formula	symmetry	case	experiment	theory	V/N [Å³ per atom]
zinc-blende NiN	-	-	-	MACE-MPA-0 (machine-learned potential)	10
TaMoRu3Rh3	P-6m2	-	-	PBEsol	14
YCuSrS$_3$	Cmcm, #63	-	-	HSE06	22
Fr2CuAgTiS4	C222	+1% uniaxial strain along [010]	-	SCAN+rVV10	27
Zn$_3$TeS$_2$	I2$_1$2$_1$2$_1$, #24	+2% (001) biaxial strain	-	r2SCAN	21
TaO	R$\bar{3}$m, #166	pressurized to 4 GPa	TaO (Fm-3m) at ambient pressure: volume 10.50 Å³/atom (diffraction)	HSE06	11
NbLuO$_4$	P2$_1$/c, #14	-	-	r2SCAN+D3(BJ)-ATM	13
Zn2SiO4	Cmmm	-	Zn2SiO4 (R-3): volume 12.42 Å³/atom (diffraction)	CAM-B3LYP	10
CoTiGe	P$\bar{6}$2m, #189	+3.6% (0001) biaxial strain	-	PET-OMat-S (machine-learned potential)	14
Ba2Cu2STeSe	Cm	-	-	HSE06	26
Ag$_2$Se	Cmcm, #63	-	Ag2Se (P212121): volume 19.86 Å³/atom (290 K, diffraction)	r2SCAN	19
Zr3Nb2WN6	P3m1	-	-	AM05	11